Crystal; Space group; Case; experimental value; Method; Remark; Calculated bandgap energy [eV]
In₃B₄P₄As₃; R3m; -; -; r2SCAN+SOC; -; 0.00
ordered Sn₀.₁₂₅Ge₀.₁₂₅Si₀.₇₅; P4̄2m; -; -; r2SCANh; -; 0.74
HgCd₄SeTe₄; R3m; +1.5% biaxial strain parallel to (0001), zero out-of-plane strain; -; DFT-r2SCAN; -; 0.37
RbHgBiBr₃Cl₃; P1; -; -; r2SCANh; -; 3.70
Ba₂TlIO₆; R3̄; -; -; RS-DDH; -; 3.71
ordered Hf₁.₅Zr₀.₅Rh; P4/mmm; at the lattice parameters of Hf₃TaRh₂; -; DFT-r2SCAN; -; 0.00
GeO₂; Pbca; -; GeO2 (rutile, P42/mnm): band gap = 4.68 eV; DFT-HSE06; -; 4.18
PbN₃Cl; P2₁/m; -; -; SG4; -; 2.90
AgAl₅; P1; at the lattice parameters of MgAl₅; -; DFT-HSE06; -; 0.00
Ti₂Zn₂Sn; Cmmm; -; -; HSE03; -; 0.00
K2TeS3; Cc; -; -; HISS; -; 3.51
Cd₃Zn₅S₆Se₂; P3m1; -; -; sX-LDA; -; 1.48
BaCuAs; P63/mmc; -; -; DFT-PBEsol; -; 0.00
Sr₄Pt; P2/m; -; -; MS-B86bl; -; 0.00
Rb₂In₂PbSn; P4mm; +1.8% shear, axes [001] and [110]; -; r2SCAN+rVV10; -; 0.00
HfCdNAs; R3̄m; -; -; DFT (LDA); -; 0.00
Ta₇Cr; Cmmm; -; -; DFT (LDA); -; 0.00
ZnN₆; C2; +2% uniaxial deformation along [100]; -; r2SCAN+rVV10; -; 3.79
In3GaP4; P-43m; -; In0.75Ga0.25P (P63mc): band gap = 1.6 eV (nanostructure, 10 K, photoluminescence assigned to band-to-band emission); DFT-HSE06; -; 1.60
Ga₂Al₄P₃As₃; P3m1; -; -; HISS; -; 2.22
MnCo₂Al; Fm3̄m; +1.6% biaxial strain parallel to (001), zero out-of-plane strain; -; DFT-HSE06; -; 0.00
YPdP; P6₃/mmc; under biaxial strain of +3% in the (0001) plane; -; DFT-HSE06; -; 0.00
CuPd; P6̄m2; -; CuPd (Pm-3m): band gap = 0 eV (metallic, no gap); DFT-HSE06; -; 0.00
Zr2CN; Pmma; -; -; BEEF-vdW; -; 0.00
In2S3; Imm2; +2% uniaxial strain along [100]; unstrained In2S3 (beta, tetragonal, I41/amd): band gap = 2.0 eV (single crystal, optical absorption); mTASK; -; 2.47
RuNi2Si3; P4/mmm; on the lattice of RuNi2Ga3; -; DFT-HSE06; -; 0.00
CsLaSTe; R3m; -; -; DFT-r2SCAN; -; 1.98
Sc₂C; P3̄m1; under biaxial strain of -1% in the (0001) plane; -; r2SCAN+D3(BJ)-ATM; -; 0.00
Al2Ge2O7; C2/m; -; -; DFT-PBEsol; -; 3.66
BaIr₂Cu; R3m; -; -; DFT (LDA); -; 0.00
VZnBr4; C2/m; -; -; r2SCAN0; not the ground state; 4.29
HgZn3SeTe3; Pmm2; +2.25% shear strain between [100] and [010]; -; DFT-PBEsol; -; 0.33